compound; space group; case; measured; method; remark; result
AlO6TiY2; No. 225; -; -; LAK; -; magnetization M 0.08 μB per atom
wurtzite CdTe; P63mc; started as wurtzite; CdTe (P63mc): band gap 1.47 eV (film, UV-Vis absorption); HSE; -; calculated smallest direct gap 1.403 eV
A-type La2O3; -; +0.5% (0001) biaxial strain; unstrained La2O3 (Ia-3): volume 18.62 Å³/atom (diffraction); GGA-PBE; -; mean atomic volume 16.7 A^3/atom
NaScBi2Sb2; Amm2; -; -; vdW-DF-cx; doubtful: it includes the strain energy of another functional's geometry; enthalpy of formation -0.34 eV/atom
AlCuSe2; No. 38; +1% (001) biaxial strain; -; LDA; -; "density of states within about 0.2 eV of the Fermi energy 0.211 states/eV per atom; mean Fermi speed 8.278 10⁵ m/s"
CuOSY; No. 25; -; -; AM05+U; -; mean atomic volume 16.7 A^3/atom
CoFe2Pd; No. 123; -3.6% axial strain in the [001] direction; -; GGA-PBEsol; -; "unit-cell parameter a 2.735 Å; lattice parameter c 6.428 Å; D_calc 9.566 g/cm3; average distance from each atom to its closest neighbor 2.464 Å; shortest Fe–neighbor distance in the first coordination shell 2.411 Å; longest center-to-vertex distance in the Fe coordination polyhedron 2.878 Å"
CdCs2O3Zn; No. 7; +3% (100) biaxial strain; -; SevenNet-l3i5+D3(BJ) (machine-learned potential); -; "E_strain 10.44 meV/atom; mean in-plane stress σ∥ (positive = tensile) 2.776 GPa"
MnS4Sr2; No. 139; (001) in-plane biaxial strain of +3.6%, no out-of-plane cell relaxation; -; GGA-PBEsol; -; magnetization M 0.47 μB per atom
Cl5O4Re2; No. 1; (001) in-plane biaxial strain of +1.5%, no out-of-plane cell relaxation; -; rev-vdW-DF2; doubtful; effective mass of electrons 4.44 m_e
Pt; Fm-3m; -; -; MS2; -; "density of states within about 0.2 eV of the Fermi energy 1.715 states/eV per atom; mean Fermi speed 4.426 10⁵ m/s"
Ba2AsTaO6; Pmm2; -; -; GGA-PBEsol; -; enthalpy of formation -2.61 eV/atom
ordered Ge0.5Si2.5N4; No. 6; -; -; GFN1-xTB (tight binding); -; calculated smallest direct gap 4.119 eV
Br6Cs2Se; No. 225; -1.2% axial strain in the [111] direction; -; MACE-MPA-0+D3(BJ) (machine-learned potential); -; mean atomic volume 34.8 A^3/atom
La2RuAlO6; Fm-3m; -; -; AM05; doubtful: it includes the strain energy of another functional's geometry; enthalpy of formation -2.60 eV/atom
Al4TeSe2S; P3m1; +1.6% uniaxial strain along [1-100]; -; HSE06@PBE; -; calculated smallest direct gap 1.859 eV
InN3Y2; No. 164; -2% axial strain in the [0001] direction; -; HSE06@PBE; -; calculated smallest direct gap 2.000 eV
BrIn2Sb; No. 187; -; -; PBE+D3(BJ); -; "unit-cell parameter a 4.551 Å; lattice parameter c 18.20 Å; D_calc 4.388 g/cm3; average distance from each atom to its closest neighbor 2.929 Å; shortest Sb–neighbor distance in the first coordination shell 2.802 Å; longest center-to-vertex distance in the Sb coordination polyhedron 2.802 Å"
Sn2NF4Cl; Pmmm; -; -; GGA-PBEsol; -; density of states within about 0.2 eV of the Fermi energy 0.602 states/eV per atom
N3NbTiV; No. 156; -; -; GGA-PBE; -; mean atomic volume 9.8 A^3/atom
Fe; No. 229; Fmmm input geometry; shear modulus 81.6 GPa (293 K), Young's modulus 210 GPa (welded), C11 241 GPa (α, 298 K); LDA; -; "density of states within about 0.2 eV of the Fermi energy 1.033 states/eV per atom; mean Fermi speed 4.196 10⁵ m/s; DOS spin polarization near EF 33.56 %; polycrystalline shear modulus in the Voigt-Reuss-Hill approximation 116.3 GPa; E_Hill 302.8 GPa; elastic constant C11 359.3 GPa"
InO6Sr2Ta; No. 123; -; InO6Sr2Ta (P21/c): band gap 3.84 eV (powder, diffuse reflectance); r²SCAN+rVV10; -; calculated smallest direct gap 2.770 eV
GePd3Pt3Si2; No. 38; +2.4% (001) biaxial strain; -; PET-OMat-S (machine-learned potential); -; "E_strain 4.473 meV/atom; mean in-plane stress σ∥ (positive = tensile) 1.907 GPa"
BCdFeO4; No. 62; -; -; PBE+U; -; magnetization M 0.00 μB per atom
ordered RbCl0.6Br0.4; No. 71; +1% (001) biaxial strain; -; optB88-vdW; -; mean atomic volume 37.8 A^3/atom
Al4As5In2P; No. 8; lattice fixed to that of Ga2Al4PAs5; -; r²SCAN; -; calculated smallest direct gap 1.862 eV
HORb; No. 63; -1% (001) biaxial strain; -; GGA-PBE; -; lowest zone-center optical phonon frequency (negative if imaginary) -191.2 cm⁻¹
Ge2SnV; No. 25; -; -; GGA-PBEsol; -; density of states within about 0.2 eV of the Fermi energy 0.605 states/eV per atom
S3Se3TiZr2; -; free-standing 2D crystal; -; GGA-PBEsol; -; electron affinity χ 5.37 eV
Cu2InGaO4; P-3m1; -2.4% biaxial strain in the (0001) plane; -; GGA-PBE; -; calculated bandgap 0.37 eV
high quartz (O2Si); -; +4.5% axial strain in the [1-100] direction; -; non-SCC DFTB (tight binding); -; "E_strain 10.36 meV/atom; uniaxial stress σ (positive in tension) 5.899 GPa"
ordered SnS0.5Se0.5; No. 74; -; -; revPBE; -; calculated bandgap 0.00 eV